We ran SevenNet-l3i5+D3(BJ) (machine-learned potential) on BaSrLaRuO6 (space group R3) and found that its V/N is 15.4 Å³/atom. We ran DFT (PBE) on Sr3HfTi2O9 (space group P4/mmm, tetragonal) (+6.75% shear strain between [100] and [001]) (remark: doubtful: the cell may not be fully relaxed) and found that its average nearest-neighbor distance ⟨dNN⟩ is 2.121 Å. We ran r2SCAN meta-GGA on a sheet of PbSe (+1% uniaxial strain in its plane, at right angles to a shortest lattice vector) and found that its direction-averaged hole mass mh (harmonic mean) is 0.147 m0, its total energy per atom referenced to zero strain is 0.473 meV atom⁻¹ and its uniaxial stress (tension positive) is 0.341 N/m. When ZnGeTi2O6 (space group R3, rhombohedral) (-3% biaxial strain in the (0001) plane, other dimensions held) is calculated with r2SCAN meta-GGA, the average nearest-neighbor distance ⟨dNN⟩ is 1.896 Å, the shortest center-to-vertex distance in the O coordination polyhedron is 1.852 Å and the longest O bond length in the first coordination shell is 2.028 Å. When Ga2PAs (space group R3m) (R3m order with 12% unlike pairs) is calculated with GFN1-xTB (tight binding), the V/N is 23.3 Å³/atom. We ran HSE06@PBE on spinel CdAl2Se4 and found that its computed minimum direct band gap is 2.165 eV. Experimentally, CdAl2Se4 (I-4) has a band gap of 3.08 eV (13 K, optical energy gap). We ran GFN1-xTB (tight binding) on W3NbS5Se3 (space group P3m1) (remark: doubtful: it relaxed to a cell whose proportions differ from the given one's by over 8%) and found that its computed band gap Eg is 0.00 eV. We ran PET-MAD-S 1.6 (machine-learned potential) on LuMn4Al8 (space group I4/mmm, tetragonal) (+3.6% shear strain between [110] and [001]) and found that its total energy per atom referenced to zero strain is 3.341 meV atom⁻¹ and its shear stress component is 2.145 GPa. When SiC (space group P-6m2, hexagonal) is calculated with DFT (PBE), the electronic density of states near the Fermi level (within about 0.2 eV) is 0.286 states/eV per atom, the average Fermi velocity is 10.74 10⁵ m/s and the relative energy vs. the P63mc polymorph is 1303 meV atom⁻¹. We ran PET-OMAD-S+D3(BJ) (machine-learned potential) on WSSe (space group P-6m2) (P-6m2 order with 0% unlike pairs) and found that its V/N is 17.6 Å³/atom. We ran r2SCAN meta-GGA on a free-standing 2D crystal of CdWMoO6 and found that its average nearest-neighbor distance ⟨dNN⟩ is 1.902 Å, its out-of-plane distance between the outermost atoms is 7.861 Å, its a-axis lattice constant is 4.893 Å and its ⟨dNN⟩ (W site, 4-fold coordination) is 1.900 Å. When layered hexagonal AlN (space group P63/mmc, hexagonal) is calculated with DFT (PBEsol), the energy relative to wurtzite is 91.58 meV atom⁻¹. When CaSrSn2O6 (space group P4/mmm, tetragonal) is calculated with r2SCAN meta-GGA, the V/N is 13.2 Å³/atom. When Al2TeSe (space group Cm, monoclinic) is calculated with PBE+D3(BJ), the direction-averaged hole mass mh (harmonic mean) is 0.395 m0. We ran DFT (PBEsol) on Na2CdSnO4 (space group I-4m2, tetragonal) (at 3 GPa) and found that its computed band gap Eg is 1.00 eV. We ran SCAN on K2PdCl4 (space group P4/mmm, tetragonal) (+0.75% biaxial strain in the (001) plane) and found that its total energy per atom referenced to zero strain is 0.164 meV atom⁻¹ and its average in-plane stress (tensile positive) is 0.244 GPa. We ran r2SCAN+D3(BJ) on In3SbSeTe5 (space group Cm, monoclinic) (remark: doubtful: it includes the strain energy of another functional's geometry) and found that its ΔEf is -0.34 eV/atom. When Sn2ZnO3 (space group C2/m, monoclinic) is calculated with HSE06@PBE, the computed minimum direct band gap is 2.369 eV. When BaLaFe2O6 (space group Fm-3m) is calculated with DFT-LDA, the electronic density of states near the Fermi level (within about 0.2 eV) is 0.339 states/eV per atom, the spin polarization P close to the Fermi level is -51.76 % and the maximum site-projected spin moment is 2.374 μ_B. When NaGaSiO4 (space group I212121, orthorhombic) (at 3 GPa) is calculated with r2SCAN meta-GGA, the direction-averaged hole mass mh (harmonic mean) is 3.360 m0. When MgHgSe2 (space group R3m, rhombohedral) (-0.8% biaxial strain in the (0001) plane) is calculated with HSE06@PBE, the computed band gap Eg is 0.98 eV. When AlGa3As4 (space group Cm) is calculated with DFT-LDA, the density is 5.010 g cm⁻³, the average nearest-neighbor distance ⟨dNN⟩ is 2.430 Å, the a-axis lattice constant is 14.75 Å, the lattice constant b is 3.964 Å, the c is 6.860 Å and the angle between the a and c axes of the conventional cell is 117.7 deg. When SnCdS2 (space group P4mm, tetragonal) (on the lattice of SnMgS2) is calculated with MS2, the electronic density of states near the Fermi level (within about 0.2 eV) is 0.061 states/eV per atom. When GeSiO4 (space group I-4, tetragonal) is calculated with SevenNet-0 (machine-learned potential), the V/N is 16.1 Å³/atom. When BaAl2SnO6 (space group P4/mmm, tetragonal) is calculated with DFT (PBEsol), the ΔEf is -2.37 eV/atom. We ran HSE06 hybrid DFT on Al6MoO12 (space group R-3) and found that its computed minimum direct band gap is 3.784 eV. When GaAlO3 (space group R3c, rhombohedral) is calculated with HSE06@PBE, the computed band gap Eg is 5.31 eV. In experiments on GaAlO3 (alloy, R-3c), the band gap is 6.45 eV (film, XPS energy-loss onset). We ran r2SCAN meta-GGA on MoReTe4 (space group P-6m2) and found that its electronic density of states near the Fermi level (within about 0.2 eV) is 0.317 states/eV per atom, its spin polarization P close to the Fermi level is 77.57 % and its maximum site-projected spin moment is 0.882 μ_B. We ran PET-OMat-S (machine-learned potential) on BaSn2S3 (space group Cmcm, orthorhombic) (remark: without LO-TO splitting) and found that its highest optical phonon frequency at Γ is 271 cm⁻¹. We ran EAM (force field) on CoNiCu (space group I4mm) (remark: without LO-TO splitting) and found that its highest optical phonon frequency at Γ is 270 cm⁻¹. We ran TPSS on Fe2IrPt3Ni2 (space group Pmmm, orthorhombic) and found that its magnetic moment is 1.22 μ_B/atom. We ran PET-OMat-S (machine-learned potential) on TaTiSiGe (space group Pm, monoclinic) and found that its lowest ω_opt(Γ) (< 0 if imaginary) is 100.3 cm⁻¹.